First-principles data

| compound | symmetry | case | functional | remark | result | experiment |
|---|---|---|---|---|---|---|
| TiHfCN | R3m | uniaxial [0001] strain of +1.2% | MACE-MPA-0 (machine-learned potential) | - | mean atomic volume 11.1 Å3/atom | - |
| InGaAlSb3 | P3m1 | - | DFT (PBEsol) | - | min. optical phonon freq. at Γ (imag. as negative) 32.61 1/cm | - |
| TaWN2 | P3m1 | +4.5% biaxial strain in the (0001) plane | DFT (PBE) | - | mean atomic volume 13.2 Å3/atom | - |
| Mg2ScVO6 | Cc | - | DFT (PBE) | doubtful | CBM effective mass 6.85 m₀ | - |
| TiCo | Pm-3m | - | r2SCAN meta-GGA | - | mean atomic volume 13.3 Å3/atom | - |
| Ta2NbN3 | Pmc21 | - | r2SCAN meta-GGA | - | density of states N(E) averaged over approximately EF ± 0.4 eV 0.108 states/eV per atom | - |
| Li2GaAlO4 | C2/m | ε_biax = +1% in the (001) plane | PBE+D3 | - | total energy per atom referenced to zero strain 1.391 meV atom⁻¹; mean in-plane stress σ∥ (positive = tensile) 2.549 GPa | - |
| LaYAl2O6 | I-42m | -4.5% [001] uniaxial strain, lateral dimensions fixed | optB86b-vdW | - | calculated band gap 3.94 eV | - |
| Au2CuSn3 | P63/mmc | ε_biax = -2.25% in the (0001) plane | DFT (PBE) | - | density of states N(E) averaged over approximately EF ± 0.4 eV 0.337 states/eV per atom | - |
| B2 CoAl | - | - | revPBE | - | mean atomic volume 11.9 Å3/atom | - |
| Sn3N4 | I-43d | - | MACE-MPA-0 (machine-learned potential) | - | compression modulus 111 GPa | Sn3N4 (γ, spinel, Fd-3m): bulk modulus 149 GPa (equation of state) |
| Ti2TaMoAl12 | P4/mmm | +1.5% [110]/[001] shear strain | DFT (PBEsol) | - | density of states N(E) averaged over approximately EF ± 0.4 eV 0.349 states/eV per atom; total energy per atom referenced to zero strain 1.139 meV atom⁻¹; τ 1.592 GPa | - |
| Hf3Ru2 | P63/m | - | PET-MAD-S 1.6 (machine-learned potential) | - | elastic modulus C44 33.18 GPa; Poisson's ratio (Voigt–Reuss–Hill average) 0.398; longitudinal acoustic velocity (polycrystalline average) 3.829 km/s; polycrystalline transverse sound velocity 1.576 km/s; ΘD (elastic) 197.3 K | - |
| ZrSiO4 | Cmmm | - | MACE-MPA-0 (machine-learned potential) | - | G_VRH 116.7 GPa; VRH Young's modulus 298.8 GPa; Poisson's ratio (Voigt–Reuss–Hill average) 0.280; longitudinal acoustic velocity (polycrystalline average) 8.917 km/s; polycrystalline transverse sound velocity 4.926 km/s; ΘD (elastic) 745.0 K | ZrSiO4 (phase not stated): shear modulus 109 GPa (isotropic average); ZrSiO4 (zircon, I41/amd): Young's modulus 165 GPa (ceramic, 298 K), Poisson's ratio 0.25 (298 K), transverse speed of sound 4.828 km/s (single crystal, 298 K, Hill average from single-crystal elastic constants, ultrasonic pulse), Debye temperature 725 K (derived from elastic constants); ZrSiO4 (zircon, metamict): longitudinal speed of sound 8.308 km/s (single crystal, 298 K, metamict (radiation-damaged), Hill average from single-crystal elastic constants, ultrasonic pulse) |
| MnCr2S4 | C2/m | +2.4% uniaxial strain along [010], other dimensions held | DFT (PBEsol) | - | max. atomic spin moment ms 3.679 Bohr magnetons; total energy per atom referenced to zero strain 3.313 meV atom⁻¹; uniaxial stress (tension positive) 3.154 GPa | unstrained MnCr2S4 (Fd-3m): ordered moment 4.7 μB (powder, for Mn, 4.2 K, neutron diffraction) |
| ordered In0.75Ga0.25As | Amm2 | - | DFT (PBE) | - | ΔHf -0.25 eV per atom | - |